{"compound": "Ra2TeS", "space_group": "R-3m", "method": "hybrid DFT (HSE06)", "calculated bandgap energy [eV]": 2.6}
{"compound": "Be2SnAs3", "space_group": "No. 9", "method": "DFT (r2SCAN)", "calculated bandgap energy [eV]": 0.0}
{"compound": "(NH4)2NaInF6", "space_group": "Fm-3m", "method": "hybrid DFT (HSE06)", "calculated bandgap energy [eV]": 7.6}
{"compound": "Li4BiRhO6", "space_group": "C2", "method": "hybrid DFT (HSE06)", "calculated bandgap energy [eV]": 2.2}
{"compound": "Ra2AcTaO6", "space_group": "No. 12", "method": "hybrid DFT (HSE06)", "calculated bandgap energy [eV]": 5.0}
{"compound": "C8H14", "space_group": "P21/c", "method": "r²SCAN+rVV10", "calculated bandgap energy [eV]": 4.9}
{"compound": "C6H8O4Zn", "space_group": "P-1", "method": "r²SCAN+rVV10", "calculated bandgap energy [eV]": 5.6}
{"compound": "Y2ScInS6", "space_group": "No. 146", "method": "hybrid DFT (HSE06)", "calculated bandgap energy [eV]": 2.6}
{"compound": "ZnO", "space_group": "No. 160", "method": "hybrid DFT (HSE06)", "calculated bandgap energy [eV]": 2.5, "lab value": "ZnO (phase not stated): band gap = 3.25 eV (nominal ZnOx contact layer)"}
{"compound": "K2RuBr4Cl2", "space_group": "No. 12", "method": "hybrid DFT (HSE06)", "calculated bandgap energy [eV]": 1.7}
{"compound": "Co3Ge2Si", "space_group": "No. 1", "method": "DFT (r2SCAN)", "calculated bandgap energy [eV]": 0.0}
{"compound": "K3Sb7O9S3", "space_group": "No. 173", "method": "hybrid DFT (HSE06)", "calculated bandgap energy [eV]": 2.5, "lab value": "optical gap = 2.25 eV (cetineite, single crystal, 298 K, photoconductivity onset)"}
{"compound": "KPuF4", "space_group": "No. 123", "method": "hybrid DFT (HSE06)", "calculated bandgap energy [eV]": 3.6}
{"compound": "Li5Ni4MnO10", "space_group": "No. 2", "method": "hybrid DFT (HSE06)", "calculated bandgap energy [eV]": 1.7}
{"compound": "Cs2RbOsO4", "space_group": "No. 5", "method": "hybrid DFT (HSE06)", "calculated bandgap energy [eV]": 1.7}
{"compound": "Ca3Mn2O7", "space_group": "I4/mmm", "method": "hybrid DFT (HSE06)", "calculated bandgap energy [eV]": 2.4, "lab value": "Ca3Mn2O7 (Cmc21): band gap = 1.29 eV (polycrystal, 295 K, diffuse reflectance)"}